Computed values

trigonal AlBNAs in P3m1 / DFT (PBE) / formation energy: -0.53 eV/atom
orthorhombic ordered PdGe0.5Si0.5 in Pmc21 / PW91 / density of states N(E) averaged over approximately E_F ± 0.4 eV: 0.280 states/eV per atom
tetragonal RuCr2NbC2 in P4mm / DFT (PBE) / magnetic moment per atom: 0.11 μB per atom
SnSSe, sheet, two layers, parallel, S over Se / PBE+D3(BJ) (remark: doubtful) / IP: 5.65 eV
AlGaPAs in Pmm2, 1 + 1 superlattice / DFT (PBEsol) / density ρ: 3.910 g/cm³ / average nearest-neighbor distance: 2.394 angstrom / a: 3.933 angstrom / b-axis lattice constant: 3.935 angstrom / unit-cell parameter c: 5.560 angstrom / average distance from Ga to its 4 nearest neighbors: 2.408 angstrom
cubic Li2AgSb in Fm-3m / DFT (PBE) (remark: doubtful: the cell's symmetry or starting geometry may have kept it from a lower structure) / density of states N(E) averaged over approximately E_F ± 0.4 eV: 0.241 states/eV per atom
cobalt chloride, two-dimensional crystal, parallel-stacked bilayer with Cl directly above non-interfacial Cl / DFT (PBEsol) / magnetic moment per atom: 1.00 μB per atom
CdHgZn2S2Se2 in P3m1, 3 + 3 superlattice / DFT (PBEsol) / hole conductivity effective mass (directional harmonic mean): 0.236 m₀
Mn2Al2SiGe in P4/nmm, 2 + 2 superlattice / DFT (PBEsol) / formation energy: -0.30 eV/atom
Hf3O in P6322 / DFT (PBE) / density of states N(E) averaged over approximately E_F ± 0.4 eV: 0.540 states/eV per atom
tetragonal Ga2InAlSb4 in P-4m2, superlattice with 2/2 periodicity / revPBE+D3(BJ) (remark: doubtful: it includes the strain energy of another functional's geometry) / formation energy: -0.03 eV/atom
LiBiTe2 in I41/amd / DFT (r2SCAN) (remark: doubtful) / hole conductivity effective mass (directional harmonic mean): 0.479 m₀
rhombohedral Zr3Hf3C2N2 in R3, superlattice with 2/2 periodicity / MACE-MPA-0 (machine-learned potential) / bulk modulus: 201 GPa
CoNiSi2Ge2 in P4mm, 1 + 1 superlattice / PET-OMat-S (machine-learned potential) / atomic volume: 14.1 Å^3/atom
tetragonal Al4Ni3Mn in P4/mmm / WC / density of states N(E) averaged over approximately E_F ± 0.4 eV: 0.471 states/eV per atom / spin polarisation of the electronic states near the Fermi level: -13.92 % / highest spin magnetic moment among all atomic sites: 2.040 μB
EuCd2SbAs in P-3m1, 2 + 2 superlattice / RPBE / magnetic moment per atom: 1.40 μB per atom
ordered In0.5Ga0.5Se, two-dimensional crystal, two monolayers in the same orientation, selenium above selenium / PBE+D3 (remark: doubtful) / IP: 5.82 eV
molybdenum diselenide, two-dimensional crystal, two monolayers in the same orientation, selenium above selenium / r2SCAN+rVV10 / CBM depth below vacuum: 4.00 eV
trigonal BiCd4AsCl2 in P3m1, superlattice with 1/1 periodicity / DFT (PBE) / density ρ: 4.996 g/cm³ / average nearest-neighbor distance: 2.742 angstrom / a: 4.665 angstrom / unit-cell parameter c: 14.19 angstrom / average distance from As to its 4 nearest neighbors: 2.663 angstrom / average distance from Bi to its 4 nearest neighbors: 2.797 angstrom
trigonal In6As4SbP in P3m1, superlattice with 1/1 periodicity / DFT (PBEsol) / formation energy: -0.16 eV/atom
nickel bromide, two-dimensional crystal / hybrid DFT (HSE06) / magnetic moment per atom: 0.67 μB per atom
orthorhombic scandium tantalate in Cmmm / RPBE (remark: doubtful: it includes the strain energy of another functional's geometry) / formation energy: -2.98 eV/atom
CdMg3S4 in Cm / HSE06@PBE / calculated bandgap: 3.63 eV
orthorhombic Al4NiRhRu2 in Pmm2 / DFT (r2SCAN) / density of states N(E) averaged over approximately E_F ± 0.4 eV: 0.266 states/eV per atom
orthorhombic TiVNbHfSi8 in Amm2, superlattice with 2/2 periodicity / DFT (PBEsol) / density of states N(E) averaged over approximately E_F ± 0.4 eV: 0.460 states/eV per atom
cubic WMnSr2O6 in Fm-3m / RPBE (remark: doubtful: it includes the strain energy of another functional's geometry) / formation energy: -2.24 eV/atom
BiSbTe3, two-dimensional crystal, bilayer, 180° twist, Te on top of Te / PBE+D3(BJ) / a: 4.288 angstrom / average nearest-neighbor distance: 3.051 angstrom / thickness between the outermost atoms: 18.77 angstrom / centre-to-centre interlayer spacing: 11.27 angstrom
orthorhombic HfYC4 in Pmmm / DFT (PBEsol) / density of states N(E) averaged over approximately E_F ± 0.4 eV: 0.200 states/eV per atom
BaSrMoWO6 in P4/mmm, 2 + 2 superlattice / DFT (PBEsol) / density ρ: 7.817 g/cm³ / average nearest-neighbor distance: 2.150 angstrom / a: 3.996 angstrom / unit-cell parameter c: 15.98 angstrom / average distance from Mo to its 6 nearest neighbors: 2.002 angstrom / average distance from W to its 6 nearest neighbors: 1.994 angstrom
cubic barium zirconate in Pm-3m / LAK (remark: doubtful: it includes the strain energy of another functional's geometry) / formation energy: -3.64 eV/atom [experiment: formation enthalpy = -1780 kJ/mol (298 K, Barin's thermochemical tables)]
tetragonal TaPrTe in P4/nmm / PET-OMat-S (machine-learned potential) / atomic volume: 24.9 Å^3/atom
monoclinic CdPb3Te4 in C2/m / DFT (r2SCAN) / a: 15.04 angstrom / b-axis lattice constant: 4.543 angstrom / unit-cell parameter c: 7.876 angstrom / density ρ: 7.793 g/cm³ / average nearest-neighbor distance: 3.145 angstrom / lattice parameter β (conventional cell): 99.86 deg